Crystal; Symmetry; System; experiment; Functional; Result
ordered Sn₀.₂₅Si₀.₂₅Ge₀.₅; P3m1; +1.5% [112̄0] uniaxial strain; -; DFT-LDA; "lattice constant a 4.082 angstrom; unit-cell edge length c 6.727 angstrom; theoretical density 4.946 g/cm^3; average nearest-neighbour interatomic distance 2.456 angstrom; minimum first-shell distance around Si 2.401 angstrom; longest center-to-vertex distance in the Si coordination polyhedron 2.544 angstrom"
FeRhPtAl; Pmmm; -; -; DFT (PBEsol); "lattice constant a 3.384 angstrom; lattice parameter b 3.995 angstrom; unit-cell edge length c 3.996 angstrom; theoretical density 11.71 g/cm^3; average nearest-neighbour interatomic distance 2.618 angstrom"
Pt1 Se4 Sn1; C2/m; -; -; PBE+D3(BJ); "lattice constant a 12.74 angstrom; lattice parameter b 3.810 angstrom; unit-cell edge length c 6.578 angstrom; theoretical density 7.604 g/cm^3; average nearest-neighbour interatomic distance 2.563 angstrom; conventional unit cell angle β 120.6 °"
ferroelectric LiTaO₃; -; -; a = 5.151, c = 13.775 Å (synchrotron powder X-ray diffraction), density 7.465 g/cm³ (congruent, 48.5% Li/(Li+Ta), bulk); DFT (PBE); "lattice constant a 5.191 angstrom; unit-cell edge length c 13.92 angstrom; theoretical density 7.238 g/cm^3; average nearest-neighbour interatomic distance 1.956 angstrom"
Ba1 Mn1 O3; P6₃mc; -0.75% isotropic strain within the (0001) plane; "unstrained Ba1 Mn1 O3 (P63mc): a = 5.7, c = 4.816 Å (powder X-ray diffraction); unstrained Ba1 Mn1 O3 (α, BaNiO3 type, P63mc): density 6.06 g/cm³ (pycnometry)"; DFT (PBEsol); "lattice constant a 5.598 angstrom; unit-cell edge length c 4.864 angstrom; theoretical density 6.045 g/cm^3; average nearest-neighbour interatomic distance 2.078 angstrom; minimum first-shell distance around Ba 2.808 angstrom; longest center-to-vertex distance in the Ba coordination polyhedron 3.506 angstrom"
Ge3SiC2; P3m1; at 2 GPa; -; rVV10; "lattice constant a 3.127 angstrom; unit-cell edge length c 11.03 angstrom; theoretical density 4.801 g/cm^3; average nearest-neighbour interatomic distance 2.036 angstrom; minimum first-shell distance around Ge 1.936 angstrom; longest center-to-vertex distance in the Ge coordination polyhedron 2.516 angstrom"
ordered TiPtSi₀.₅Ge₀.₅; P4̄m2; -; -; DFT (PBE); "lattice constant a 4.200 angstrom; unit-cell edge length c 11.89 angstrom; theoretical density 9.285 g/cm^3; average nearest-neighbour interatomic distance 2.563 angstrom; minimum first-shell distance around Pt 2.541 angstrom; longest center-to-vertex distance in the Pt coordination polyhedron 2.604 angstrom"
Al1 B1 N2; P4̄m2; -1.5% isotropic strain within the (001) plane; -; DFT (PBEsol); "lattice constant a 2.755 angstrom; unit-cell edge length c 4.176 angstrom; theoretical density 3.449 g/cm^3; average nearest-neighbour interatomic distance 1.681 angstrom; minimum first-shell distance around B 1.627 angstrom; longest center-to-vertex distance in the B coordination polyhedron 1.627 angstrom"
ordered CdTe₀.₇₅Se₀.₂₅; P4̄3m; -0.5% isotropic strain within the (111) plane; -; DFT (PBE); "lattice constant a 6.502 angstrom; theoretical density 5.505 g/cm^3; average nearest-neighbour interatomic distance 2.767 angstrom; minimum first-shell distance around Se 2.719 angstrom; longest center-to-vertex distance in the Se coordination polyhedron 2.723 angstrom; perpendicular strain ε_⊥ along the (111) normal 0.399 %"
Al1 N1; -; -2.4% isotropic strain within the (0001) plane; "unstrained Al1 N1 (P63mc): a = 3.11, c = 4.98 Å (bulk); unstrained Al1 N1 (hexagonal, P63mc): density 3.255 g/cm³ (298 K)"; DFT-LDA; "lattice constant a 3.020 angstrom; unit-cell edge length c 5.024 angstrom; theoretical density 3.430 g/cm^3; average nearest-neighbour interatomic distance 1.854 angstrom; minimum first-shell distance around Al 1.854 angstrom; longest center-to-vertex distance in the Al coordination polyhedron 1.882 angstrom"
ordered Hf₀.₇₅Ti₀.₂₅N; Pm3̄m; -; -; DFT (PBE); "lattice constant a 4.492 angstrom; theoretical density 11.71 g/cm^3; average nearest-neighbour interatomic distance 2.246 angstrom"
Cs1 O8 Se2 V1; P321; -; -; PBE+U; "lattice constant a 5.382 angstrom; unit-cell edge length c 9.053 angstrom"
Al1 Cr4 Cu1 S8; F4̄3m; -1% [111] uniaxial strain; unstrained Al1 Cr4 Cu1 S8 (F-43m): a = 9.941 Å (300 K, synchrotron powder XRD); DFT (PBE); "lattice constant a 9.947 angstrom; theoretical density 3.745 g/cm^3; average nearest-neighbour interatomic distance 2.316 angstrom; minimum first-shell distance around Al 2.284 angstrom; longest center-to-vertex distance in the Al coordination polyhedron 2.293 angstrom; mean transverse normal strain 0.278 %"
ordered AlAs₀.₇₅P₀.₂₅; P4̄3m; -; -; DFT (PBEsol); "lattice constant a 5.625 angstrom; theoretical density 3.393 g/cm^3; average nearest-neighbour interatomic distance 2.414 angstrom"
Al1 Cu1; R3̄m; +1.5% [0001] uniaxial strain; unstrained Al1 Cu1 (body-centered orthorhombic): density 5.13 g/cm³; DFT (PBE); "lattice constant a 2.771 angstrom; unit-cell edge length c 12.56 angstrom; theoretical density 5.399 g/cm^3; average nearest-neighbour interatomic distance 2.635 angstrom; minimum first-shell distance around Al 2.635 angstrom; longest center-to-vertex distance in the Al coordination polyhedron 2.771 angstrom"
Ni3CuIn2; P-6m2; -; -; DFT (PBE); "lattice constant a 4.340 angstrom; unit-cell edge length c 5.309 angstrom; theoretical density 8.998 g/cm^3; average nearest-neighbour interatomic distance 2.549 angstrom"